Calculated properties

Zn2SSe [P-4m2], P-4m2 order with 67% unlike pairs
functional: HSE06@PBE
calculated energy gap: 2.7 eV

KLiH2O2 [#6]
functional: HSE06@PBE
calculated energy gap: 4.8 eV

K2TaNbO6 [R3m], -4.5% biaxial strain in the (11-20) plane, other dimensions held
functional: DFT-LDA
calculated energy gap: 1.9 eV
expt.: unstrained KTa0.5Nb0.5O3 (alloy): band gap 3.6 eV

MgZnO2 [#160], +3% (0001) biaxial strain, out-of-plane dimension fixed
functional: HSE06@PBE
calculated energy gap: 3.1 eV
expt.: MgZnO2 (alloy, P63mc): band gap 4.5 eV (film)

ZnS2O5 [Pbcn]
functional: HSE06 hybrid DFT
calculated energy gap: 5.0 eV

LiNiH2 [#123], under 10 GPa
functional: DFT-LDA
calculated energy gap: 0.0 eV

La2PbHfO6 [#148]
functional: r2SCAN0
calculated energy gap: 4.3 eV

fcc yttrium [#225]
functional: DFT (PBEsol)
calculated energy gap: 0.0 eV
expt.: Y (phase not stated): band gap 0 eV (metallic, no gap)